An atomically thin sheet of TiPt2Te2Se4 was studied in revPBE (remark: doubtful), where its ionisation energy equals 4.5 eV. The (010) surface of NbVO5 (space group Cm) (5.6 Å film) was studied in DFT (PBE), where its ionisation energy equals 7.2 eV. Within PBE+D3, the (11-20) facet of InAlPSb (space group P3m1) (film 4.3 angstroms in thickness) is found to have an ionisation energy of 5.1 eV. Within HSE06@PBE, a (0001)-oriented film of germanium(IV) nitride (~8 Å thick, outermost N replaced by As) is found to have an ionisation energy of 6.4 eV. Within r2SCAN+D3(BJ), an atomically thin sheet of Pt4Tl2Bi3I3 (space group Cm) (1 monolayer) (remark: doubtful) is found to have an ionisation energy of 5.0 eV. The (11-20) facet of CdHgTe2 (space group P3m1) (film 4.5 angstroms in thickness) was studied in DFT-LDA, where its ionisation energy equals 5.5 eV. Within DFT (PBE), an atomically thin sheet of Ga3Te2Se (remark: doubtful) is found to have an ionisation energy of 5.2 eV. An atomically thin sheet of BiSbSTe2 (space group R3m) (1 monolayer) was studied in hybrid DFT (HSE06) (remark: doubtful: the step to a band edge, which was taken from another method's bands, may not hold here), where its ionisation energy equals 6.4 eV. Within DFT (PBEsol), the (10-10) facet of SnGe3 (space group P-3m1) (10.8 Å thick hydrogen-passivated film) is found to have an ionisation energy of 4.2 eV. An atomically thin sheet of GeSc2Te4 was studied in DFT (PBEsol), where its ionisation energy equals 5.3 eV. The (100) facet of copper antimony disulfide (space group Pnma) (film 12.0 angstroms in thickness) was studied in PBE+D3(BJ), where its ionisation energy equals 5.0 eV. When CuSbS2 (Pnma) is measured, the ionisation energy is 4.98 eV (XPS). Within PW91, the (11-20) surface of MgZnSe2 (space group P3m1) (8.3 Å film) is found to have an ionisation energy of 6.1 eV. The (100) facet of Si2CN4 (space group Aea2) (film 13.8 angstroms in thickness) was studied in DFT (PBEsol), where its ionisation energy equals 6.6 eV. Within DFT-LDA, an atomically thin sheet of 2H-cadmium(II) iodide (space group P-3m1) (3 ML) is found to have an ionisation energy of 6.3 eV. Within hybrid DFT (HSE06), an atomically thin sheet of BiSbTe3 is found to have an ionisation energy of 5.3 eV. The (11-20) surface of Pb2STe (space group R-3m) (4.4 Å film) was studied in DFT (PBEsol), where its ionisation energy equals 4.8 eV. An atomically thin sheet of Pb2Ge6S3Se5 was studied in DFT (PBEsol), where its ionisation energy equals 4.9 eV. An atomically thin sheet of Al2SeS (space group R3m) (1 monolayer) was studied in HSE03, where its ionisation energy equals 6.5 eV. Within hybrid DFT (HSE06), the (110) surface of galena (PbS) (space group Fm-3m) (4.2 Å film) is found to have an ionisation energy of 5.3 eV. Experiment gives PbS (Fm-3m) an ionisation energy of 5 eV (photoemission threshold). The (11-20) facet of AgInGe2O6 (space group R-3) (film 10.4 angstroms in thickness) was studied in DFT (PBEsol), where its ionisation energy equals 6.9 eV. The (11-20) facet of Tl2ClBr (space group R-3m) (film 9.1 angstroms in thickness) was studied in DFT (r2SCAN), where its ionisation energy equals 5.7 eV. Within rev-vdW-DF2, an atomically thin sheet of InSbSeTe2 (space group R3m) (2 ML) (remark: doubtful) is found to have an ionisation energy of 4.7 eV. Within revPBE+D3(BJ), an atomically thin sheet of Ga2TeSe (space group R3m) (2 ML) (remark: doubtful) is found to have an ionisation energy of 4.7 eV. Within DFT (PBEsol), the (100) surface of Pb2SnSe3 (space group I4/mmm) (4.3 Å film) is found to have an ionisation energy of 4.7 eV. A neutral sulfur antisite on the selenium site (S(Se)) in a sheet of Ga2SeS (48 atoms/cell) was studied in AM05, where its ionisation energy equals 5.4 eV. The (110) facet of cadmium(II) oxide (space group F-43m) (film 10.8 angstroms in thickness) was studied in DFT (r2SCAN), where its ionisation energy equals 5.9 eV. The (11-20) facet of CuPt-ordered GaInAs2 (space group R3m) (film 8.3 angstroms in thickness) was studied in DFT-LDA, where its ionisation energy equals 5.2 eV. Within DFT (PBE), a (110)-oriented film of silicon dioxide (thickness ≈ 11 Å) is found to have an ionisation energy of 7.9 eV. The (11-20) surface of In3PAsSb (space group P3m1) (8.7 Å film) was studied in HSEsol, where its ionisation energy equals 5.3 eV. Within DFT-LDA, an atomically thin sheet of orthorhombic germanium monoselenide (2 ML) is found to have an ionisation energy of 4.8 eV. In the lab, GeSe (orthorhombic (GeS-type, Pnma)) shows an ionisation energy of 5.47 eV (photoemission). A neutral Te vacancy (next to 2 Bi and 1 Sb) in a sheet of BiSbSeTe2 (20-atom cell) was studied in DFT (PBEsol) (remark: doubtful), where its ionisation energy equals 4.8 eV. Within DFT (PBEsol), the (11-20) facet of Zn2STe (space group R3m) (film 8.1 angstroms in thickness) is found to have an ionisation energy of 5.5 eV.